First-principles data

ScYAlN₃ (space group I4mm) was studied in PBE, where its harmonic mean of the directional hole effective masses equals 0.411 m0.
Within PBE, Ba₂LaRuO₆ (space group R-3) (at 10 GPa) is found to have a volume per atom of 14.9 A^3/atom. In experiments on Ba2LaRuO6 (P-1) at ambient pressure, the volume is 15.59 Å³/atom (diffraction).
Within PBE+D3(BJ), ordered In₀.₇₅Ga₀.₂₅Se₀.₅S₀.₅ (space group P3m1) is found to have an a-axis lattice constant of 3.885 angstrom, a lattice constant c of 16.31 angstrom, a density of 4.956 g/cm^3, an average nearest-neighbour interatomic distance of 2.552 angstrom, a minimum distance from Se to its nearest neighbors of 2.513 angstrom and a longest Se–neighbour distance in the first coordination sphere of 2.627 angstrom.
Within PBEsol, NbV3O8 (space group P2/m) is found to have a net spin moment of 0.33 Bohr magnetons per atom.